Calculated properties

crystal, space group, case, measured, theory, remark, calculated band gap [eV]
full-Heusler MnCo2Al, -, ε_biax = +1.6% in the (001) plane, -, HSE12s, -, 0.00
NaAlAsH, P63mc, at 9 GPa, -, hybrid DFT (HSE06), -, 2.63
V2Se, P4/nmm, -, -, HSE12+SOC, -, 0.00
GeC, P42/mnm, in the SiC lattice, -, DFT (r2SCAN), -, 2.39
Ag2CO3, P21/m, -0.75% biaxial strain in the (010) plane, "unstrained Ag2CO3 (monoclinic, P21/m): band gap = 2.5 eV", hybrid DFT (HSE06), -, 2.01
AgCd2InSe2S2, Fmm2, -, -, LDA+SOC, -, 0.21
PdAu5, Cmmm, -, -, vdW-DF3-opt2, -, 0.00
Sb2O3, P21/c, -2.4% biaxial strain in the (010) plane, unstrained Sb2O3 (phase not stated): band gap = 4.2 eV, r2SCAN+D3(BJ), doubtful: it relaxed to a cell whose proportions differ from the given one's by over 8%, 2.78
Ca2ThS4, Cmmm, -3% [001] uniaxial strain, -, MS-PBEl, -, 2.82
GaBAs2, P3m1, -, -, HSE03, -, 0.63
ordered YInSe1.5S1.5, P1, -, -, r2SCAN+D3(BJ), -, 1.66
VS, P-6m2, -, -, WC, -, 0.00
Au2SiS3, Cc, -, -, GW (G0W0@r2SCAN), -, 2.76
ordered In0.25Ga0.75As0.5Sb0.5, R3m, in the InAl3As2Sb2 lattice, -, DFT-LDA, -, 0.00
ordered Sc0.5Al0.5N, R3m, at 6 GPa, -, PBE0, -, 4.92
Ag2Te2Se, C2/m, sheared by +2.4% between the [100] and [010] axes, -, DFT (r2SCAN), -, 0.00
HfW2C2, R-3m, -, -, rVV10, -, 0.00
LaYO2BrI, Imm2, -, -, rVV10, -, 3.40
ordered Mg0.75Zn0.25O, Pmmm, at 8 GPa, -, DFT (r2SCAN), -, 4.03
NaMoIn2F6, Fm-3m, -, -, hybrid DFT (HSE06), -, 2.59
Ni2AgIn, P4/mmm, -, -, HSE12s, -, 0.00
SrRuGa3, I4mm, -, -, AM05, -, 0.00
HfPtAg2, I4/mmm, -, -, DFT (PBEsol), -, 0.00
BaRhGa, P4/nmm, -, -, hybrid DFT (HSE06), -, 0.00
Hf3Pt3Ge2C, I-4m2, -, -, r2SCAN+rVV10, -, 0.00
WMo5, Cmmm, -, -, optPBE-vdW, -, 0.00
stannite Cu2CdGeSe4, -, -0.8% [100] uniaxial strain, "unstrained Cu2CdGeSe4 (tetragonal stannite, I-42m): band gap = 1.2 eV (single crystal, 300 K, optical absorption)", AM05, -, 0.00
hexagonal HfB2, -, +1% [1-100] uniaxial strain, "unstrained HfB2 (P6/mmm): band gap = 0 eV (a metal, no gap)", rSCAN, -, 0.00
Ca4O3F2, C2/m, -, -, DFT (PBEsol), -, 4.21
ordered Ti0.5Zr0.5SnBi, P4mm, -, -, vdW-DF3-opt1, -, 0.00
NbMo4, R-3m, in the VMo4 lattice, -, hybrid DFT (HSE06), -, 0.00
TiNb6In, Pm-3, -, -, hybrid DFT (HSE06), -, 0.00